KNa₄CuO₂Te [P4/mmm, tetragonal] | DFT (r2SCAN) | computed least direct gap 1.97 eV | computed band gap with spin-orbit coupling 1.67 eV
Sr₂ZnRuO₆ [C2/m, monoclinic] | hybrid DFT (HSE06) | computed least direct gap 1.00 eV
Sr₃CuPtO₆ [C2/c, monoclinic] | hybrid DFT (HSE06) | computed least direct gap 3.32 eV | computed band gap with spin-orbit coupling 3.23 eV
Mn4O7F [Pc] | hybrid DFT (HSE06) | computed least direct gap 0.26 eV
Li2BiIO6 [R-3] | hybrid DFT (HSE06) | computed least direct gap 3.61 eV | computed band gap with spin-orbit coupling 3.00 eV | computed least direct gap with spin-orbit coupling 3.40 eV
NdTiO₃ [Pnma, orthorhombic] | hybrid DFT (HSE06) (remark: 4f levels left out) | computed least direct gap 1.91 eV
Cd2Sb2O7 [Imma] | hybrid DFT (HSE06) | computed least direct gap 2.53 eV | computed band gap with spin-orbit coupling 2.53 eV | computed least direct gap with spin-orbit coupling 2.53 eV
KNa2Tl3Cl6 [C2/m] | hybrid DFT (HSE06) | computed least direct gap 4.42 eV | computed band gap with spin-orbit coupling 3.96 eV | computed least direct gap with spin-orbit coupling 4.24 eV
LiMoO₂(PO₄) [Pbcn, orthorhombic] | hybrid DFT (HSE06) | computed least direct gap 4.04 eV | computed band gap with spin-orbit coupling 4.04 eV
Fr₃Cd₂Cl₇ [I4/mmm, tetragonal] | hybrid DFT (HSE06) | computed least direct gap 4.28 eV | computed band gap with spin-orbit coupling 3.81 eV | computed least direct gap with spin-orbit coupling 4.11 eV
KZnP3O9 [R3] | hybrid DFT (HSE06) | computed least direct gap 7.23 eV | computed band gap with spin-orbit coupling 7.10 eV
Sr₃TeO₄I₂ [Amm2, orthorhombic] | DFT (r2SCAN) | computed least direct gap 3.94 eV | computed band gap with spin-orbit coupling 3.58 eV
Al(SeH)Se [Pm, monoclinic] | hybrid DFT (HSE06) | computed least direct gap 3.97 eV | computed band gap with spin-orbit coupling 3.75 eV
HgPuO₂(TeO₃)₂ [C2/m, monoclinic] | r2SCAN+rVV10 | computed least direct gap 1.69 eV | computed band gap with spin-orbit coupling 1.45 eV
massicot (PbO) | GW (G₀W₀@r2SCAN) | computed least direct gap 3.52 eV | quasiparticle weight at valence top 0.75 | quasiparticle weight at conduction bottom 0.81 | computed band gap with spin-orbit coupling 3.08 eV | computed least direct gap with spin-orbit coupling 3.42 eV; vs lab value: band gap 2.8 eV (massicot (β), approximate value); PbO (P4/nmm): smallest direct gap 2.84 eV (300 K, optical absorption)
Tl2PtBrCl3 [Amm2] | hybrid DFT (HSE06) | computed least direct gap 3.05 eV | computed band gap with spin-orbit coupling 2.25 eV | computed least direct gap with spin-orbit coupling 2.87 eV